Computed values

Q: What does r²SCAN give for F₅Np (space group I4/m, no. 87)?
A: The theoretical band gap is 1.49 eV.

Task: estimate the GGA-PBE result for LaOsSi₃ (space group I4mm, no. 107).
Answer: theoretical band gap 0.00 eV

Q: What does r²SCAN give for BCLu (space group Cmcm, no. 63)?
A: The theoretical band gap is 0.00 eV.

Task: estimate the r2SCAN+U result for CaFe2O4 (space group Fd-3m).
Answer: theoretical band gap 2.45 eV
Experiment gives CaFe2O4 (Pnma) a band gap of 1.9 eV (p-type).

Task: estimate the r2SCAN+rVV10 result for AgS₄SbTl₂ (space group Cc, no. 9).
Answer: theoretical band gap 1.63 eV

Task: estimate the HSE06 result for Zn3As2 (space group I-42d).
Answer: theoretical band gap 0.15 eV
In the lab, Zn3As2 (tetragonal) shows a band gap of 0.93 eV (300 K).

Task: estimate the HSE06 result for F₄InTl (space group P4/mmm, no. 123).
Answer: theoretical band gap 5.44 eV

Task: estimate the r²SCAN result for CaCu5-type Cu₅Yb.
Answer: theoretical band gap 0.00 eV

Task: estimate the r2SCAN0 result for Cl₆LuY (space group C2, no. 5).
Answer: theoretical band gap 7.39 eV

Q: What does HSE06 give for H₂O₂SZr (space group P4mm, no. 99)?
A: The theoretical band gap is 3.10 eV.

Q: What does r2SCAN+rVV10 give for NdSb₂Zn (space group P4/nmm, no. 129) (remark: 4f levels left out)?
A: The theoretical band gap is 0.00 eV.

Task: estimate the GGA-PBE result for CoSb3 (space group Im-3).
Answer: theoretical band gap 0.16 eV
In experiments on CoSb3 (Im-3), the band gap is 0.23 eV (skutterudite).

Task: estimate the HSE06 result for Ba₃N₄ORu (space group I4/mcm, no. 140).
Answer: theoretical band gap 1.79 eV

Task: estimate the GGA-PBE result for TeO3 (space group R32).
Answer: theoretical band gap 0.06 eV
Measurements on TeO3 (R-3c) find an optical gap of 3.1 eV (at an unstated temperature, by diffuse reflectance).

Task: estimate the r²SCAN result for AsLiNa₂ (space group F4̄3m, no. 216).
Answer: theoretical band gap 1.45 eV

Q: What does HSE06 give for BeF₂O₅P₂ (space group I2₁3, no. 199)?
A: The theoretical band gap is 8.50 eV.

Q: What does GGA-PBE give for Rh₂TbZn (space group Fm3̄m, no. 225) (remark: 4f levels left out)?
A: The theoretical band gap is 0.00 eV.

Task: estimate the r²SCAN result for GeHfOs (space group P6̄2m, no. 189).
Answer: theoretical band gap 0.00 eV

Q: What does HSE06 give for In₂SSe (space group R3m, no. 160)?
A: The theoretical band gap is 1.79 eV.

Q: What does HSE06 give for Br₄P (space group R3̄m, no. 166)?
A: The theoretical band gap is 2.33 eV.

Task: estimate the HSE06 result for Cl₁₄Hg₇O₃₂Si₁₆ (space group P1̄, no. 2).
Answer: theoretical band gap 4.36 eV

Q: What does r²SCAN give for O₄SZn (space group P1̄, no. 2)?
A: The theoretical band gap is 5.49 eV.

Q: What does GW (G0W0 from r2SCAN) give for N₃WY (space group Ama2, no. 40) (start: r²SCAN)?
A: The theoretical band gap is 2.43 eV.

Task: estimate the GGA-PBE result for LaIr2P2 (space group I4/mmm).
Answer: theoretical band gap 0.00 eV